Cd2Sn3O8 (C2/m), neutral Sn-on-Cd antisite, 26-atom cell, from the pure elements by PBE -> E_form 0.26 eV
Co2ZnGe (Fm-3m), (110) surface, 8.0 Å film by LDA -> electron work function 5.05 eV
ordered Na0.5Li0.5Ta0.5Nb0.5O3 (R3) by HSE06@PBE -> theoretical band gap E_g 5.08 eV
ordered InTe0.25Se0.5S0.25 (P3m1), Bi substituting for S, substitution level 1/4 by HSE06 (remark: doubtful) -> net spin magnetisation per cell 0.500 μ_B, maximum local spin moment 0.086 μ_B
Bi3SbS2Te4 (Cm), (010) surface, 8.4 Å film by BLYP (remark: doubtful: it includes the strain energy of another functional's geometry) -> specific surface energy 0.18 J/m^2
ordered In0.5Al0.5P0.5As0.5 (P3m1) by HSE06 -> theoretical direct gap E_g,dir 2.093 eV
ordered Mg0.5Zn0.5I2 (P2/m), two-dimensional crystal, 1-layer by HSE06@PBE -> theoretical direct gap E_g,dir 3.285 eV
GaNaS2 (I-42d), Li substituting for Na, substitution level 1/8 by PBEsol -> theoretical widest band gap in the vicinity of the Fermi level 2.586 eV, theoretical HOMO-LUMO gap 2.586 eV
CuNi3Pt2, (001)-oriented film, t_film ≈ 12 Å, surface ∥ parent {101}_tet, Ir replacing the outermost Ni by LDA -> electron work function 5.86 eV
M'-type yttrium tantalate by r2SCAN -> heat of formation -3.60 eV atom⁻¹; vs experimental value: formation enthalpy = -2067 kJ/mol, or -3.571 eV/atom (M' monoclinic, powder, 298 K, oxide melt solution calorimetry with literature oxide enthalpies)
Zr2HfCN2 (Imm2) by PET-OMAD-S (machine-learned potential) -> average volume per atom 12.0 Å³/atom
ScCdInO4 (R3m), neutral Cd vacancy, 49-atom cell by r2SCAN -> net spin magnetisation per cell 2 μ_B, maximum local spin moment 0.496 μ_B
ordered Hf0.5Zr0.5O2 (Pmmn), (010) slab, 7.1 Å thin film by HSE06@PBE -> ionization potential (IP) 7.02 eV
InAlN2 (P3m1), neutral N vacancy (next to 4 In), 32-atom cell by r²SCAN0 (remark: doubtful) -> net spin magnetisation per cell 0.500 μ_B, maximum local spin moment 0.067 μ_B
NiMo (P4/mmm), (101) slab, 6.4 Å thin film by vdW-DF-cx (remark: doubtful: it includes the strain energy of another functional's geometry) -> specific surface energy 2.91 J/m^2
HgMg2SeTe2 (I-4m2), neutral antisite Mg on the Hg sublattice, +2.4% biaxial epitaxial strain on (001) (ordered-phase indexing), 30-atom simulation cell by PBE -> theoretical widest band gap in the vicinity of the Fermi level 1.129 eV, theoretical HOMO-LUMO gap 1.129 eV
Nb6Si2CN3 (Amm2) by r2SCAN -> Si–neighbour distance averaged over the 6 closest atoms 2.508 Å
Al6Ga (C2/m), neutral Al vacancy (next to 12 Al), Al-rich case, periodic cell with 35 atoms by PBE (remark: doubtful: it includes the strain energy of another functional's geometry) -> E_form 0.62 eV
sapphire (aluminum oxide), (0001) slab, 8.8 Å thin film by r2SCAN -> CBM depth below vacuum 1.40 eV; vs experimental value: Al2O3 (phase not stated): electron affinity = 1.92 eV
HgCd3Mg2Te6 (C2) by PET-MAD-S 1.6+D3(BJ) (machine-learned potential) -> K_0 39 GPa
PtTe (R-3m), (11-20) slab, 7.9 Å thin film by PBE -> density of states within about 0.2 eV of the Fermi energy 0.488 states/eV per atom
PdBa2O3 (Immm), neutral O vacancy (next to 2 Pd), relative to the pure elements, supercell of 30 atoms by MACE-MPA-0 (machine-learned potential) -> E_form 2.65 eV
Al5P4As (Cm), neutral Al vacancy (next to 1 As and 3 P), 30-atom cell, from the pure elements by SCAN (remark: doubtful: it includes the strain energy of another functional's geometry) -> E_form 5.13 eV
GaB2As3 (P3m1), Si substituting for B (site 1 of 2), 1 in 8 by LDA (remark: doubtful: it includes the strain energy of another functional's geometry) -> ΔE_sub 0.70 eV
CuAg2Co (P4mm), (110) slab, 3.8 Å thin film by PBE -> magnetic moment per atom 0.43 μ_B/atom
Ir4PdPtNi2Si8 (Cm) by LDA -> density of states within about 0.4 eV of the Fermi energy 0.262 states/eV per atom
CoFe (Cmmm), (010) surface, 12.1 Å film by PBE -> average nearest-neighbour interatomic distance 2.434 Å, slab thickness d between the centres of the outermost atoms 10.24 Å, smallest interatomic separation 2.387 Å
Ge2SiC (R3m), Al substituting for Si, 1 in 7 by LDA -> a 3.501 Å, lattice constant c 18.15 Å, mean distance between the dopant and its 4 nearest neighbours 2.342 Å, ΔV/V (per-atom volumes) -0.153 %
2H-tantalum(IV) sulfide, two-dimensional crystal, 5 ML by PBE+D3(BJ) -> cleaving energy 0.56 J/m^2
Cr2SeTe (P4mm) by PBEsol -> density of states within about 0.2 eV of the Fermi energy 0.719 states/eV per atom, Fermi-surface average of v_F 2.344 10⁵ m/s, spin polarization near the Fermi level 65.16 %, maximum local spin moment 0.429 μ_B
FeCrSb2 (P-3m1) by PBEsol -> density of states within about 0.2 eV of the Fermi energy 0.785 states/eV per atom, Fermi-surface average of v_F 3.085 10⁵ m/s, spin polarization near the Fermi level 53.76 %, maximum local spin moment 2.624 μ_B
InBP2 (P3m1) by r²SCAN+SOC (remark: doubtful: it includes the strain energy of another functional's geometry) -> heat of formation 0.08 eV atom⁻¹